DFT results

Calculations on orthorhombic ZrMnIr (Imma) ((001) in-plane biaxial strain of +1.5%, no out-of-plane cell relaxation) with PBEsol+DMFT yield a maximum long-time d-shell magnetic moment in the paramagnetic phase of 2.133 μ_B and a maximum instantaneous local moment of a d shell of 2.788 μ_B.
Calculations on FeBi2PbO6 (R3) (R3 order with 100% unlike pairs) with HSE06 yield a calculated band gap of 0.82 eV.
Calculations on demicheleite-(Br) (bismuth sulfobromide) (biaxial ε∥ = +3.6%, (010) plane) with r2SCAN+D3(BJ) yield a calculated minimum direct energy gap of 2.438 eV. When BiSBr (Pnma) is measured, the smallest direct gap is 2.25 eV (nanostructure, optical absorption).
With HSE06, we obtain for trigonal Si₆C₅Sn (P3m1) a calculated band gap of 0.00 eV.
Calculations on tetragonal BeMg₄Se₅ (I4̄) with PBEsol+D3(BJ) yield an effective mass of electrons of 0.19 m₀.
Calculations on monoclinic Rb₂SnPbAsBi (Cm) with HSE06 yield a volume per atom of 38.3 Å^3/atom.
Calculations on rhombohedral zinc selenide (R3m) ((0001) in-plane biaxial strain of +1.5%, no out-of-plane cell relaxation) with PBEsol yield a hole effective mass (harmonic mean over directions) of 0.236 m₀, a strain energy of 4.348 meV/atom and an average of the two in-plane principal stresses (tension taken as positive) of 2.193 GPa. Measurements on unstrained ZnSe (zincblende, F-43m) find a hole mass of 0.6 m_e.
With TASK, we obtain for orthorhombic Bi₂TeO₆ (Cmce) an effective mass of electrons of 0.54 m₀.